Calculated properties

Mn3FePt2 [P4/mmm] by vdW-DF-cx => average DOS within approximately ±0.2 eV of the Fermi level 0.798 states/eV per atom, degree of spin polarisation around EF 34.07 %, maximum local spin moment 3.746 Bohr magnetons
LaIrPdSb2 [P4/nmm], -4.5% uniaxial strain along [001] by DFT (LDA) => average DOS within approximately ±0.2 eV of the Fermi level 0.456 states/eV per atom
Pd4Cu [I4/m] by DFT (PBEsol) => average DOS within approximately ±0.2 eV of the Fermi level 1.636 states/eV per atom
PtAg3Cu4 [Pmm2], +1.5% biaxial strain in the (100) plane by DFT (PBEsol) => average DOS within approximately ±0.2 eV of the Fermi level 0.246 states/eV per atom, E_strained − E_unstrained 2.423 meV per atom, mean in-plane stress σ∥ (positive = tensile) 1.852 GPa
La2Au2AlInGa4 [Pmm2] by DFT (r2SCAN) => average DOS within approximately ±0.2 eV of the Fermi level 0.259 states/eV per atom, modulus of rigidity (Hill average) 43.59 GPa, Hill-averaged Young's modulus 112.0 GPa, polycrystalline Poisson's ratio ν (Hill average) 0.285, polycrystalline P-wave velocity 4.128 km s⁻¹, polycrystalline transverse sound velocity 2.264 km s⁻¹
Y2Cu2Ga [Cmmm] by DFT (PBEsol) => average DOS within approximately ±0.2 eV of the Fermi level 0.708 states/eV per atom
VNi5Cu2 [I4/mmm], +1.2% (001) biaxial strain by DFT (LDA) => average DOS within approximately ±0.2 eV of the Fermi level 0.677 states/eV per atom
Ta2Ir [I4/mmm], under uniaxial strain of +2% in the [001] direction by DFT (r2SCAN) => average DOS within approximately ±0.2 eV of the Fermi level 0.895 states/eV per atom, mean carrier speed at the Fermi energy 4.062 10⁵ m/s, E_strained − E_unstrained 4.750 meV per atom, uniaxial normal stress (compression negative) 4.831 GPa
LaCoO3 [Imma] by DFT (PBEsol) => average DOS within approximately ±0.2 eV of the Fermi level 0.732 states/eV per atom, degree of spin polarisation around EF -58.29 %, modulus of rigidity (Hill average) 62.38 GPa, Hill-averaged Young's modulus 165.4 GPa, maximum local spin moment 0.937 Bohr magnetons, polycrystalline Poisson's ratio ν (Hill average) 0.326; vs measured: LaCoO3 (R-3c): Young's modulus 83 GPa (ceramic), Poisson's ratio 0.32 (powder, impulse excitation)
GaIn2AlN4 [P4/mmm], on the lattice of ScIn2AlN4 by DFT (r2SCAN) => average DOS within approximately ±0.2 eV of the Fermi level 0.102 states/eV per atom
Sr2ZnGa [R3m] by MS-B86bl => average DOS within approximately ±0.2 eV of the Fermi level 0.903 states/eV per atom, mean carrier speed at the Fermi energy 3.428 10⁵ m/s
alpha-Fe2O3 [R-3c], at a pressure of 5 GPa by DFT (PBEsol) => average DOS within approximately ±0.2 eV of the Fermi level 0.771 states/eV per atom, degree of spin polarisation around EF -99.21 %, maximum local spin moment 0.935 Bohr magnetons; vs measured: Fe2O3 (R-3c) at ambient pressure: ordered moment 4.22 μB (powder, for Fe, neutron diffraction)
Mn5CoNi [R3m], -2% (0001) biaxial strain by hybrid DFT (HSE06) => average DOS within approximately ±0.2 eV of the Fermi level 0.777 states/eV per atom, E_strained − E_unstrained 16.95 meV per atom, mean in-plane stress σ∥ (positive = tensile) -14.21 GPa
Au4CuBi4 [I-42m] by DFT (r2SCAN) => average DOS within approximately ±0.2 eV of the Fermi level 0.460 states/eV per atom
Y2Ni3 [Cmce] by OFR2 => average DOS within approximately ±0.2 eV of the Fermi level 0.721 states/eV per atom
In [Fm-3m] by DFT (PBEsol) => average DOS within approximately ±0.2 eV of the Fermi level 0.432 states/eV per atom, mean carrier speed at the Fermi energy 14.97 10⁵ m/s, ΔE relative to I4/mmm -0.28 meV per atom
Lu2IrCo [P4/mmm] by vdW-DF-cx => average DOS within approximately ±0.2 eV of the Fermi level 0.432 states/eV per atom, mean carrier speed at the Fermi energy 4.532 10⁵ m/s, degree of spin polarisation around EF 25.74 %, maximum local spin moment 0.528 Bohr magnetons
Ir8Ni [I4/mmm], -1.5% uniaxial strain along [100] by HSEsol+SOC => average DOS within approximately ±0.2 eV of the Fermi level 0.848 states/eV per atom
Hf2WSe3Te3 [P3m1] by vdW-DF3-opt1 => average DOS within approximately ±0.2 eV of the Fermi level 0.276 states/eV per atom
TaMo2S4 [C2/m] by DFT (LDA) => average DOS within approximately ±0.2 eV of the Fermi level 0.393 states/eV per atom
TaCo2Al [Fm-3m] by OFR2 => average DOS within approximately ±0.2 eV of the Fermi level 0.227 states/eV per atom, mean carrier speed at the Fermi energy 4.381 10⁵ m/s, degree of spin polarisation around EF 99.93 %, maximum local spin moment 1.048 Bohr magnetons; vs measured: ordered moment 0.75 μB (for Co)
UGeSe [I4/mmm], under uniaxial strain of +0.5% in the [001] direction by DFT (LDA) => average DOS within approximately ±0.2 eV of the Fermi level 1.825 states/eV per atom, degree of spin polarisation around EF 69.74 %, maximum local spin moment 1.569 Bohr magnetons; vs measured: unstrained UGeSe (UGeTe type, I4/mmm): ordered moment 0.3 μB (for U)
BaZnGa2In [I-4m2] by SOGGA => average DOS within approximately ±0.2 eV of the Fermi level 0.297 states/eV per atom
Ni7Si [P-6m2] by DFT (LDA) => average DOS within approximately ±0.2 eV of the Fermi level 1.540 states/eV per atom, degree of spin polarisation around EF -48.78 %, modulus of rigidity (Hill average) 89.12 GPa, Hill-averaged Young's modulus 239.7 GPa, elastic tensor component C11 397.7 GPa, elastic tensor component C12 205.4 GPa